Calculated properties

r²SCAN+rVV10 gives As3TeSe2 (P-3m1) an average volume per atom of 24 Å3/atom.
r2SCAN predicts that rhombohedral lanthanum gadolinium oxide LaGdO₂ (R3̄m) has an average volume per atom of 16 Å3/atom.
r2SCAN predicts that tetragonal strontium oxyorthosilicate (Sr₃SiO₅) (I4/mcm) has a formation energy per atom of -3.2 eV/atom.
r2SCAN gives monoclinic La-Dy-Pt compound La₂Dy₃Pt₄ (P2₁/c) an intrinsic resistivity at 300 K of 161 μΩ-cm.
r2SCAN gives a (112̄1) slab of hexagonal barium gold silicide BaAuSi (P6̄m2) a γ_surf of 0.8 J/m².
r²SCAN, with independent particles predicts that orthorhombic yttrium gallium oxide Y₃GaO (Cmcm) has an Im(ñ) of the film at 248 nm of 1.46 and a thin-film refractive index (n) at λ = 248 nm of 1.76.
r²SCAN with the gap of HSE06, with independent particles predicts that chalcopyrite In₀.₅Ga₀.₅P (I4̄2d) has a n_max at 1550 nm of 3.06.
HSEsol gives cubic ordered In₀.₂₅Al₀.₇₅As (P4̄3m) a net magnetization of 0.0 μ_B/atom.
r2SCAN predicts that tetragonal strontium zinc fluoride SrZnF₄ (I4₁/a) has a density of 4.41 g/cm^3, a ΔE vs. competing phases of 18 meV/atom and an energy of cohesion of 4.51 eV/atom.
Boltzmann equation in r²SCAN+rVV10 predicts that TiGeO3 (R-3) has a r2SCAN BTE coherent share of κ_lat at room temperature of 3.33 %, a mean phonon Γ/ω at room temperature (r2SCAN BTE) of 3.27 % and an average lattice thermal conductivity at room temperature from the Boltzmann transport equation with r2SCAN of 11.86 W/mK.
AMSET, without screening, in r²SCAN with spin-orbit coupling gives zincblende magnesium telluride (temperature: 600, carriers: electrons, doping: 19) an AMSET-calculated electron mobility μe at 600 K of 39 cm²/Vs, an n-type Seebeck coefficient S (10¹⁹ cm⁻³, 600 K, AMSET) of -346 μV K⁻¹ and a (S²σ)_max (n-type, T = 600 K, AMSET) of 12.6 μW/(cm K²).
Boltzmann equation in r²SCAN+U gives triclinic SrV₂As₂O₈F₂ (P1) (remark: without scattering by spins) a κL,max/κL,min at room temperature from the r²SCAN+U phonon BTE of 1.57, a r2SCAN+U BTE phonon thermal conductivity κph in the direction of poorest heat conduction at room temperature of 2.48 W/mK and an average lattice thermal conductivity at room temperature (r2SCAN+U) of 3.25 W/mK.
r²SCAN+rVV10 predicts that cubic barium zirconium oxide Ba₆ZrO₈ (Fm3̄m) has a net magnetization of 0.0 μ_B/atom.
phonons alone in r²SCAN, at 300 K predicts that orthorhombic titanium niobium carbide TiNb₃C₄ (Cmmm) has a r2SCAN electron mean free path at room temperature, including any spin-orbit correction of 4.0 nm and a ρph(300 K) of 22.16 μΩ-cm.
r2SCAN predicts that trigonal Mg-Zr-Rh compound MgZr₂Rh₃ (P3̄m1) has an average volume per atom of 17 Å3/atom.
r²SCAN with independent particles and HSE06's gap, where absorption reaches 1 per μm predicts that cubic BaZrO3 (Pm-3m) (remark: by direct transitions alone, 0.31 eV above the indirect gap) has an optical absorption edge taken at α = 1 μm⁻¹ of 5.00 eV.
r2SCAN gives hexagonal WC (P-6m2) an average volume per atom of 10 Å3/atom. In experiments on it, the volume is 10.38 Å³/atom (300 K, diffraction).
r²SCAN, from the optical spectrum gives MnNi4Zn3 (R-3m) a plasma frequency of the Drude term of 5.96 eV.
r²SCAN, from the optical spectrum predicts that MnFeB2 (P21/m) has a plasma frequency of the Drude term of 4.00 eV.
r2SCAN predicts that CaCuAs2 (Pnma) has an electrical resistivity of a square nanowire 8 nm wide at room temperature (r2SCAN) of 56.4 μΩ-cm.
r²SCAN+rVV10 predicts that tetragonal lithium cadmium tin sulfide Li₂CdSnS₄ (I4̄2m) has a density of 3.47 g/cm^3, a ΔE vs. competing phases of -8 meV/atom and an energy of cohesion of 3.53 eV/atom.
r²SCAN0 gives clathrate-I Ge₁₉Sb₄I₄ a theoretical minimum direct band gap of 2.55 eV, a theoretical band gap including spin-orbit coupling of 2.41 eV, a density of 6.13 g/cm^3 and a ΔE vs. competing phases of 5 meV/atom. As measured, Ge19Sb4I4 (phase not stated) has a band gap of 1.16 eV (298 K). As measured, Ge19Sb4I4 (phase not stated) has a density of 6.1 g/cm³ (X-ray density from lattice parameters).
isotropic Eliashberg theory in r²SCAN gives tetragonal Cu₃SiS₄ (I4̄2m) an isotropic Migdal–Eliashberg critical temperature of 0.2 K.
r2SCAN gives zinc orthosilicate phase II an average volume per atom of 11 Å3/atom. Experiment gives Zn2SiO4 (R-3) a volume of 12.42 Å³/atom (diffraction).
r²SCANh predicts that PbTi2O6 (C2/m) has an average volume per atom of 12 Å3/atom.
r²SCAN+rVV10 gives hexagonal Hf-Bi compound Hf₅Bi₄ (P6₃/mcm) an incompressibility of 105 GPa.
r2SCAN predicts that monoclinic monocalcium gallate (CaGa₂O₄) (P2₁/c) has a shear modulus of elasticity of 41 GPa and an E of 105 GPa.
the Wannier-Mott model (on r²SCAN's masses and permittivity) predicts that tetragonal ordered Mg₀.₂₅Zn₀.₇₅Se (I4̄2m) (remark: by the Wannier-Mott model) has a theoretical exciton binding energy Eb accounted for in the optical band gap of 0.04 eV.
r2SCAN predicts that a (21̄1̄2) slab of trigonal BaGeTeO₆ (P312) has a γ_surf of 0.9 J/m².
r2SCAN gives a (101) slab of orthorhombic Ba-Rh-In-Sn compound BaRhIn₃Sn (Pmma) a γ_surf of 0.7 J/m².
r²SCAN+rVV10 predicts that a (101) slab of CrB-type YGe (Cmcm) has a γ_surf of 1.2 J/m².
r²SCAN+U gives orthorhombic vanadium(II) oxide (VO) (Pmmn) a density of 5.55 g/cm^3 and a ΔE vs. competing phases of -2 meV/atom. Measurements on VO (Fm-3m) find a density of 5.76 g/cm³ (288 to 298 K).